Benchmark for LiMgPdSn-type CrFeCoGe

### Lattice constant a
| source | value | notes |
|---|---|---|
| r²SCAN | 5.674 Å | calculated |
| GGA-PBEsol | 5.637 Å | calculated |
| expt. | 5.77 Å | 295 K, X-ray diffraction |
| expt. | 5.771 Å | polycrystal, XRD |

### Net moment
| source | value | notes |
|---|---|---|
| DFT-LDA | 0.75 μB/atom | calculated |
| WC | 0.751 μB/atom | calculated |
| HISS | 1.682 μB/atom | calculated |
| BEEF-vdW | 0.75 μB/atom | calculated |
| r²SCAN+rVV10 | 0.751 μB/atom | calculated |
| GGA-PBEsol | 0.75 μB/atom | calculated |
| TM | 0.75 μB/atom | calculated |
| OFR2 | 0.751 μB/atom | calculated |
| r²SCAN | 0.751 μB/atom | calculated |
| HSE12s | 1.459 μB/atom | calculated |
| PBEsol+SOC | 0.75 μB/atom | calculated |
| expt. | 0.7625 μB | saturation moment per atom, polycrystal, 1.8 K, VSM |
| expt. | 0.75 μB | saturation moment per atom, polycrystal, 5 K, M(H) in a PPMS |